First-principles data

Crystal & Symmetry & Case & Functional & Calculated E$_{g}$ [eV] & measured \\
\hline
monoclinic GaAlO$_{3}$ & C2/m, monoclinic & (001) slab, 5.6 Å slab & GGA-PBEsol & 2.12 & GaAlO3 (alloy, R-3c): band gap 6.45 eV (film, XPS energy-loss onset) \\
Nb$_{2}$W$_{2}$S$_{3}$Se$_{4}$Te & Cm, monoclinic & - & HSE & 0.00 & - \\